First-principles data

r2SCAN meta-GGA run on ErZnGe [P6₃/mmc, #194] finished: V/N = 19.5 Å³/atom
r2SCAN meta-GGA run on Y₄BeS₂ [Cmcm, #63] finished: V/N = 23.5 Å³/atom
r2SCAN+U run on Ni₂Fe₃Nb(PO₄)₆ [R3, #146] finished: V/N = 12.1 Å³/atom
r2SCAN meta-GGA run on Pd₆PbTe₂ [I4mm, #107] finished: V/N = 19.4 Å³/atom
r2SCAN+rVV10 run on potassium tetrabromopalladate(II) [P4/mmm, #123] finished: V/N = 32.6 Å³/atom; vs expt.: volume = 33.79 Å³/atom (diffraction)
r2SCAN meta-GGA run on Ca₂MgO₃ [P3̄m1, #164] finished: V/N = 12.2 Å³/atom
r2SCAN meta-GGA run on Y₁₅VO₁₈(O₂)₇ [Cm, #8], NM calculation finished: V/N = 12.8 Å³/atom
r2SCAN+rVV10 run on potassium chloride finished: V/N = 30.3 Å³/atom; vs expt.: volume = 30.94 Å³/atom (diffraction)
r2SCAN meta-GGA run on MnPt6Zn5 [Cmmm] finished: V/N = 14.3 Å³/atom
r2SCAN+rVV10 run on Ag₈Hg₃Ge₄MoTe₈S₈ [P1, #1] finished: V/N = 26.6 Å³/atom
r2SCAN meta-GGA run on Ca₃Ni₆SiB₂ [R3̄m, #166] finished: V/N = 13.3 Å³/atom
r2SCAN+D4 run on TbBiTe₃ [R3m, #160] finished: V/N = 35.0 Å³/atom
r2SCAN+rVV10 run on AuInSe₂ [Fdd2, #43] finished: V/N = 27.1 Å³/atom
r2SCAN meta-GGA run on W₃Al [Pm3̄n, #223] finished: V/N = 15.3 Å³/atom
HSE06 hybrid DFT run on gallium nitride finished: V/N = 11.4 Å³/atom; vs expt.: volume = 11.52 Å³/atom (diffraction)
r2SCAN+rVV10 run on Na₂ZnSiSe₄ [I4̄, #82] finished: V/N = 25.0 Å³/atom